crystal, symmetry, case, measured, theory, result
δ′-NbN, P63/mmc, -, volume 10.55 Å³/atom (diffraction), SevenNet-l3i5 (machine-learned potential), average volume per atom 11.0 Å^3/atom
Cr₃Ta₄, No. 191, +3.6% uniaxial strain along [0001], -, HSE, calculated band gap E_g 0.00 eV